Calculations on Cd4SeS3 (P-43m) with PET-OMat-S (machine-learned potential) yield a ΔE_mix vs. F-43m CdS and F-43m CdSe of 4.451 meV/atom.
Calculations on the (100) surface of BaIrCu (C2/m) (5.3 Å film) with MS1 yield an average DOS within approximately ±0.2 eV of the Fermi level of 0.428 states/eV per atom.
Calculations on the (100) surface of Pb4GeTe5 (I4) (15.0 Å film) with vdW-DF2 yield a computed VBM–CBM gap of 0.98 eV.
With DFT-PBEsol, we obtain for the (11-20) surface of NaGeP (P63mc) (10.9 Å film) an E_vac − E_CBM of 3.15 eV.
With MACE-MPA-0 (machine-learned potential), we obtain for the (010) surface of Bi3SbSe6 (P21/m) (4.1 Å film) a surface energy σ of 0.20 J/m².
With HISS, we obtain for the (11-20) surface of strontium monouranate (R-3m) (3.9 Å film) an E_vac − E_CBM of 1.51 eV.
Calculations on the neutral point defect N_P (site 1 of 4) in Al6NP4As (Pm) (24-atom cell, from the pure elements) with DFT (LDA) (remark: doubtful: it includes the strain energy of another functional's geometry) yield a formation energy E_f of -0.15 eV.
With DFT-PBEsol, we obtain for Ba2InGaO5 (Ima2) a lattice constant a of 15.45 Å, a b of 6.116 Å and a c-axis lattice parameter of 5.912 Å.
Calculations on the neutral point defect Vac_Cd in Cd4FeOSe4 (I-4) (30-atom cell) with DFT-HSE06 yield a total spin magnetic moment of the cell of 14 μ_B and a highest spin magnetic moment among all atomic sites of 3.908 μ_B.
Calculations on the (010) surface of Li4CuNCl2 (Immm) (14.7 Å film) with HISS yield a computed VBM–CBM gap of 1.11 eV.
Calculations on LiW15 (R-3m) (close pair) with r²SCAN+SOC (remark: doubtful: it includes the strain energy of another functional's geometry) yield an E(pair) − E(isolated defects) of 0.098 eV.
With DFT-HSE06, we obtain for Zr5CN4 (Immm) (remark: doubtful: it includes the strain energy of another functional's geometry) a ΔE_f of -1.71 eV/atom.
With DFT-r2SCAN, we obtain for Be substituting for Si in Ti3C2Si (P63/mmc) (1 in 8) a lattice constant a of 3.066 Å, a c-axis lattice parameter of 17.68 Å, a ⟨d_NN⟩ (dopant site, 6-fold coordination) of 2.692 Å and a relative variation of the volume per atom of -0.110 %.
Calculations on the point defect S_N in filled beta-Mn-type Mo3Ni2N (1 in 4) with vdW-DF3-opt1 yield an average DOS within approximately ±0.4 eV of the Fermi level of 0.688 states/eV per atom.
With HSE12s, we obtain for the (100) surface of Mn2CoAl2B2 (Cmmm) (5.7 Å film) (remark: doubtful: the cells may differ in a second way, such as a distortion that only some of them made, so their differences needn't come from the stated change) a work function Φ of 4.24 eV.
Calculations on the (11-20) surface of Sr3Ca5 (R-3m) (6.0 Å film) with DFT-r2SCAN yield an average nearest-neighbor distance of 3.870 Å, a z_max − z_min of the slab's atomic positions of 4.464 Å and a minimum atomic pair distance r_min of 3.593 Å.
With MACE-MPA-0 (machine-learned potential), we obtain for the point defect Si_As (site 1 of 2) in Al2PAs (C222) (1 in 12) a ΔE_sub of 1.69 eV.
Calculations on the (100) surface of GaAl4P2As3 (I-4m2) (7.9 Å film) with DFT (LDA) yield an E_vac − E_CBM of 4.47 eV.
Calculations on MgHfCuZn (F-43m) with DFT-HSE06 yield a computed VBM–CBM gap of 0.00 eV.
With DFT-PBEsol, we obtain for a neutral Ge vacancy (site 9 of 11) in SnGe11Si2 (Cm) (42-atom cell) (remark: doubtful) a total spin magnetic moment of the cell of 0.198 μ_B and a highest spin magnetic moment among all atomic sites of 0.029 μ_B.
With RS-DDH, we obtain for the neutral point defect O_i in Sr2BiNbO6 (R3) (30-atom cell) a computed ε(lowest unoccupied) − ε(highest occupied) of 1.778 eV.
With HISS, we obtain for the (100) surface of KNa2CrO4 (I-42m) (8.6 Å film) an E_vac − E_CBM of 3.39 eV.
With DFT-r2SCAN, we obtain for the point defect Au_Pb in RbPbAs (P63mc) (1 in 8) a lattice constant a of 4.344 Å, a c-axis lattice parameter of 12.92 Å, a ⟨d_NN⟩ (dopant site, 3-fold coordination) of 2.530 Å and a relative variation of the volume per atom of -1.247 %.
With WC, we obtain for the point defect Mg_In (next to 2 Ga and 10 In) in In6Ga (C2/m) (1 in 24) (remark: doubtful: it includes the strain energy of another functional's geometry) a ΔE_sub of -0.21 eV.
Calculations on Ni substituting for In in YInO3 (P63cm) (1 in 6) with DFT-r2SCAN (remark: doubtful) yield a computed maximum gap around the Fermi energy of 1.074 eV and a computed ε(lowest unoccupied) − ε(highest occupied) of 0.733 eV. In experiments on undoped YInO3 (P63cm), the band gap is 3.8 eV (powder, diffuse reflectance edge).
With DFT-PBEsol, we obtain for CoNiCu2 (P3m1) a net magnetic moment μ of 0.55 μB per atom.
With r²SCAN+rVV10, we obtain for the neutral point defect Vac_Se (site 3 of 7) in NbW3Se7Te (P3m1) (48-atom cell, from the pure elements) a formation energy E_f of 3.71 eV.
With sX-LDA, we obtain for the (100) surface of BaSrZnP2 (Cmc21) (4.2 Å film) a computed direct band gap of 1.190 eV.
Calculations on Ge substituting for C (site 4 of 4) in TiSi6C7 (Imm2) (14.3% Ge) with PBEsol+DMFT yield a largest long-lived d-shell local moment in the paramagnetic state of 0.057 μ_B and a max. instantaneous d moment of 1.543 μ_B.
Calculations on the (10-11) surface of alpha-rhombohedral elemental boron (12.0 Å film) with SOGGA yield a work function Φ of 4.67 eV. In experiments on B (amorphous), the work function is 4.45 eV.
Calculations on the neutral point defect Ir_Mo in Ti4MoIr3 (I4/mmm) (32-atom cell, from the pure elements) with r²SCAN+SOC (remark: doubtful: it includes the strain energy of another functional's geometry) yield a formation energy E_f of 0.08 eV.
With DFT-PBEsol, we obtain for NiFe3Co3 (Fmm2) an atomic volume of 10.9 Å³ per atom.